Calculated properties

Ge5SSe2Te2 (space group Cm, #8) by PET-OMat-S (machine-learned potential) → volume 25 Å³ per atom
Al2CS (space group R3m), (11-20) surface, 5.1 Å film by DFT-PBEsol → mean distance to the nearest neighbour 1.905 Å, distance between the film's outermost nuclei 3.546 Å, shortest distance between two atoms 1.483 Å
GaIn3S4, sheet by DFT-PBEsol → mean distance to the nearest neighbour 2.442 Å, height between the outermost atoms 5.146 Å, lattice constant a 3.766 Å, lattice constant b 6.543 Å, mean distance from Ga to its 4 nearest neighbours 2.427 Å, mean distance from In to its 4 nearest neighbours 2.562 Å
Sn3MgO4 (space group I4mm, #107), neutral O-site vacancy, 32-atom cell, μ_i = μ_i(pure element) by r2SCAN+D3(BJ) → formation energy 4.8 eV
Hf2Nb2C2PN (space group I4/mmm), neutral N-on-P antisite, 32-atom cell by DFT-r2SCAN → density of states within about 0.4 eV of the Fermi level 0.392 states/eV per atom
Ge3C (space group P3m1), neutral Ge vacancy (next to 1 C), 36-atom cell by GFN1-xTB (tight binding) → density of states within about 0.4 eV of the Fermi level 0.125 states/eV per atom
SnZrS4 (space group P3m1, #156), Sb on the S site (site 4 of 4), substituted fraction x = 1/16 by PBE+D3(BJ) → lattice constant a 3.655 Å, lattice constant c 11.82 Å, mean distance from the doped site to its 3 nearest neighbours 2.919 Å, change in volume per atom 1.936 %
LiZrSiAs (space group P4/nmm, #129), (100) surface, 3.6 Å slab by DFT-PBEsol → mean distance to the nearest neighbour 2.493 Å, distance between the film's outermost nuclei 2.829 Å, shortest distance between two atoms 2.443 Å
NbTiC2 (space group R-3m, #166), (10-10) surface, 5.4 Å slab by r2SCAN+rVV10 → work function 4.1 eV
TaWSTe3 (space group Pm, #6) by DFT-PBEsol → volume 24 Å³ per atom
B6AlInP4As4 (space group P1, #1) by DFT-PBEsol → density 4.379 g/cm³, mean distance to the nearest neighbour 2.061 Å, lattice constant a 5.989 Å, lattice constant b 6.749 Å, lattice constant c 7.095 Å, mean distance from Al to its 4 nearest neighbours 2.358 Å
Cs2PtC2 (space group P-3m1), (11-20) surface, 8.6 Å film by LAK → electron affinity 1.5 eV
CsHClF (space group Ima2, #46), O on the Cl site, substituted fraction x = 1/8 by DFT-PBEsol → substitution energy 2.1 eV
Al2GaCu2 (space group P3m1, #156), (11-20) surface, 4.1 Å slab by DFT-PBEsol → surface energy 1.1 J/m²
VScSi2S2 (space group P4mm, #99) by DFT-PBEsol → density of states within about 0.4 eV of the Fermi level 0.438 states/eV per atom
AlInCu2O4 (space group P-1, #2), Zn on the Al site, substituted fraction x = 1/4 by MACE-MPA-0+D3(BJ) (machine-learned potential) → substitution energy 3.8 eV
GaInAsSb (space group R3m, #160) by SevenNet-0 (machine-learned potential) → volume 30 Å³ per atom
AlGaIn2Sb4 (space group R3m, #160), (11-20) surface, 6.8 Å slab by DFT-PBE → electron affinity 4.5 eV
Hf4SeS3Te4 (space group P3m1, #156), sheet, 2 ML by PBE+D3(BJ) → mean distance to the nearest neighbour 2.659 Å, height between the outermost atoms 9.748 Å, mean spacing of the layers 6.316 Å
wurtzite cadmium(II) telluride (space group P6_3mc, #186), (10-10) surface, 12.1 Å slab by HSE06@PBE → calculated band gap 1.8 eV [observed: CdTe (P63mc): band gap = 1.47 eV (film, UV-Vis absorption)]
PtIrGeSi (space group P2_1/m, #11), (010) surface, 7.2 Å slab by DFT-PBEsol → mean distance to the nearest neighbour 2.374 Å, distance between the film's outermost nuclei 5.647 Å, shortest distance between two atoms 2.322 Å
BeCd3S2Se2 (space group Cmm2, #35), In on the Be site, substituted fraction x = 1/4 by DFT-r2SCAN → lattice constant a 8.206 Å, lattice constant b 8.287 Å, lattice constant c 5.825 Å, mean distance from the doped site to its 4 nearest neighbours 2.631 Å, change in volume per atom 4.258 %
NiTiCl6 (space group R3) by PBE+D3(BJ) → largest spin moment on one atom 1.416 μB
Si2CGe (space group P3m1, #156), (11-20) surface, 3.4 Å slab by DFT-PBEsol → surface energy 0.5 J/m²